With WC, we obtain for Bi$_{2}$FeAlO$_{6}$ (R3) (remark: not the ground state) a largest local spin magnetic moment μ$_{spin}$ of 3.657 μ_B.
Calculations on Sc$_{4}$InN$_{5}$ (R-3m) (+0.75% uniaxial strain along [11-20]) with GGA-PBEsol yield a hole effective mass (harmonic mean over directions) of 0.382 m_0, a strain energy E$_{s}$ of 0.684 meV atom⁻¹ and a σ$_{uniaxial}$ (tensile > 0) of 2.717 GPa.
With GGA-PBE, we obtain for Cu$_{2}$NiAg (F-43m) a formation energy of 0.17 eV atom⁻¹.
Calculations on tantalum pentoxide (Cmmm) (-0.8% biaxial strain in the (001) plane) with MACE-MPA-0+D3(BJ) (machine-learned potential) yield a V/N of 13.8 Å3/atom. In the lab, unstrained Ta2O5 (Pmmm) shows a volume of 12.73 Å³/atom (diffraction).
With GGA-PBEsol, we obtain for ScGaBN$_{3}$ (P-3m1) a hole effective mass (harmonic mean over directions) of 1.020 m_0.
Calculations on wurtzite beryllium selenide (P6$_{3}$mc) (-3% biaxial strain in the (0001) plane) with GGA-PBEsol yield a static dielectric constant ε$_{0}$ of 7.5.
With GGA-PBEsol, we obtain for MgSnO$_{2}$ (P2$_{1}$/m) (+1% uniaxial strain along [010], other dimensions held) a hole effective mass (harmonic mean over directions) of 1.189 m_0, a strain energy E$_{s}$ of 0.195 meV atom⁻¹ and a σ$_{uniaxial}$ (tensile > 0) of 0.721 GPa.
Calculations on Sn2GeSiO8 (I-4) with GGA-PBEsol yield a formation energy of -1.92 eV atom⁻¹.
Calculations on SnZr5N8 (R-3m) with MACE-MPA-0 (machine-learned potential) (remark: without LO-TO splitting) yield a highest phonon wavenumber at q = 0 (without LO–TO splitting) of 602 cm⁻¹.
Calculations on WMo$_{3}$N$_{4}$ (P-3m1) with GGA-PBE yield a unit-cell edge length a of 2.857 Å, a unit-cell parameter c of 11.46 Å, a crystal density of 10.82 g/cm3, a mean distance to the closest neighbouring atom of 2.169 Å, a shortest N nearest-neighbour distance of 2.148 Å and a largest N–ligand distance in the first coordination shell of 2.213 Å.
With DFT-LDA, we obtain for FeIrMn2 (Fm-3m) a density of electronic states g(E) within roughly 0.2 eV on either side of the Fermi level of 1.038 states/eV per atom, a mean Fermi velocity ⟨v$_{F}$⟩ of 2.948 10⁵ m/s, a spin polarisation of the electronic states near the Fermi level of 69.22 % and a largest local spin magnetic moment μ$_{spin}$ of 2.346 μ_B.
Calculations on Lu$_{2}$ZnS$_{4}$ (Fd-3m) with WC yield a calculated direct gap E$_{g}$,dir of 0.577 eV. Measurements on Lu2ZnS4 (olivine type, Pnma) find a band gap of 3.7 eV.
With PBEsol+U, we obtain for GdYP$_{2}$ (R-3m) a net magnetization of 1.75 μB per atom.
Calculations on TaNbAsP (Imm2) (+0.75% biaxial strain in the (001) plane) with vdW-DF yield a mean Fermi velocity ⟨v$_{F}$⟩ of 3.410 10⁵ m/s.
Calculations on Rb$_{2}$SnBr$_{3}$I$_{3}$ (Fmm2) with r2SCAN meta-GGA (remark: doubtful: it includes the strain energy of another functional's geometry) yield a formation energy of -1.33 eV atom⁻¹.
Calculations on ScGaN$_{2}$ (P-4m2) (+4.5% uniaxial strain along [100]) with GGA-PBEsol yield a unit-cell parameter c of 4.519 Å, a crystal density of 4.562 g/cm3, a mean distance to the closest neighbouring atom of 2.011 Å, a shortest Sc nearest-neighbour distance of 2.070 Å, a largest Sc–ligand distance in the first coordination shell of 2.089 Å and an average lateral strain of -1.475 %.